Computed values

With PBE, we obtain for Ga3AlO6 (space group Cm) an electron effective mass of 0.27 m_e.

Calculations on a 2D sheet of ZnCl2 (zinc chloride) with PBE yield a formation energy of -1.16 eV atom⁻¹.

With PET-OMAD-S (machine-learned potential), we obtain for Ga5P2As2Sb (space group R3m) a polycrystalline shear modulus in the Voigt-Reuss-Hill approximation of 35.92 GPa, a Young's modulus (Voigt–Reuss–Hill average) of 90.97 GPa, an elastic tensor component C11 of 117.6 GPa, an elastic tensor component C12 of 40.90 GPa, an elastic tensor component C13 of 33.88 GPa and an elastic tensor component C33 of 131.7 GPa.

Calculations on ReMoS3Te (space group P3m1) with PBE+D3(BJ) yield a magnetic moment of 0.04 μB/atom.

Calculations on Co4InAuSe8 (space group F-43m) with MACE-MPA-0 (machine-learned potential) yield a bulk modulus B of 80 GPa.

With PBEsol, we obtain for Ni2PBr (space group P3m1) (at the lattice parameters of Ni2PCl) a ⟨dNN⟩ of 2.137 Å and a ⟨dNN⟩ (Br site, 4-fold coordination) of 2.338 Å.

With PBEsol, we obtain for Zr5HfCN5 (space group P3m1) (-1.5% uniaxial strain along [1-100]) a mean density of states in a window of roughly ±0.4 eV centred on EF of 0.294 states/eV per atom, a strain energy of 3.188 meV/atom and a stress along the uniaxial loading direction (positive for tension) of -5.532 GPa.

With r2SCAN+rVV10, we obtain for a 2D sheet of Ge2SeTe (+2% equibiaxial in-plane strain) an E_vac − E_CBM of 3.71 eV.

Calculations on Ba3VF10 (space group Cmcm) with r2SCAN yield a largest local spin magnetic moment μ_spin of 1.030 μB.

With PBEsol, we obtain for AlInN2 (space group R-3m) a length of lattice vector a of 3.075 Å, a lattice parameter c of 15.27 Å, a ρ_calc of 6.762 g/cm^3, a ⟨dNN⟩ of 2.139 Å, a shortest N–X distance (X in the first shell) of 2.090 Å and a distance from nitrogen to the furthest atom in its first coordination sphere of 2.288 Å.

With r2SCAN, we obtain for ferrite (iron) a bulk modulus B of 182 GPa. Measurements on it find a bulk modulus of 169.8 GPa (293 K, soft iron).

Calculations on W4Mo3N7 (space group P-6m2) (P-6m2 order with 7% unlike pairs) with PBEsol yield a mean density of states in a window of roughly ±0.4 eV centred on EF of 0.527 states/eV per atom and a total energy minus that of the P-6m2 configuration in which 21% of pairs are unlike of 10.16 meV/atom.

Calculations on Zn3S2Se (space group Cc) with HSE06@PBE yield a computed Eg (direct) of 3.211 eV.

With MACE-MPA-0+D3(BJ) (machine-learned potential), we obtain for AlGaO3 (space group R-3) a mean atomic volume of 9.2 Å³/atom.

With AM05, we obtain for lead-tin yellow type I (Pb2SnO4) (space group P42/mbc) (remark: doubtful) a directionally averaged hole effective mass (harmonic mean) of 1.391 m_e.

With PET-OMat-S (machine-learned potential), we obtain for paraelectric lithium niobate (under biaxial strain of -1.5% in the (0001) plane) a mean atomic volume of 10.9 Å³/atom. Experimentally, unstrained LiNbO3 (R-3c) has a volume of 10.29 Å³/atom (diffraction).

With rigid-ion Morse (force field), we obtain for Mg3Zn2O5 (space group C2/m) (+0.8% biaxial strain in the (001) plane) a mean atomic volume of 9.4 Å³/atom.

With PBE, we obtain for cubic barium titanate (space group Pm-3m) a polycrystalline shear modulus in the Voigt-Reuss-Hill approximation of 106.4 GPa, a Young's modulus (Voigt–Reuss–Hill average) of 261.8 GPa, an elastic tensor component C11 of 279.6 GPa, an elastic tensor component C12 of 102.8 GPa and an elastic tensor component C44 of 120.4 GPa. When BaTiO3 (Pm-3m) is measured, the Young's modulus is 120 GPa (cubic, ceramic, above Tc), the C11 is 214 GPa (cubic), the C12 is 140 GPa (cubic) and the C44 is 108 GPa (cubic, single crystal, paraelectric phase). When BaTiO3 (tetragonal, P4mm) is measured, the shear modulus is 67 GPa (293 K, polycrystal average from single-crystal data).

Calculations on In2CuAuO4 (space group C2/m) (-2.4% uniaxial deformation along [100], cell otherwise fixed) with vdW-DF (remark: doubtful) yield a directionally averaged hole effective mass (harmonic mean) of 0.927 m_e.

Calculations on Sn2Ge3SiN8 (space group Pm) (-1% biaxial strain in the (001) plane) with PBE0@PBE yield a computed Eg (direct) of 3.211 eV.

Calculations on rock-salt InN (space group Fm-3m) with BLYP yield a mean atomic volume of 14.0 Å³/atom. In the lab, InN (P63mc) shows a volume of 15.39 Å³/atom (diffraction).

With PET-OMat-S (machine-learned potential), we obtain for Al2In4N3Sb3 (space group Cm) a formation energy of -0.18 eV atom⁻¹.

Calculations on IrTiBr6 (space group C2) with PBE+D3(BJ) yield a length of lattice vector a of 6.382 Å, a unit-cell parameter b of 10.74 Å, a lattice parameter c of 6.506 Å, a ρ_calc of 5.654 g/cm^3 and a ⟨dNN⟩ of 2.514 Å.

With WC, we obtain for Ag2S (space group Pn-3m) (remark: without LO-TO splitting) a top zone-centre optical mode of 381 cm-1.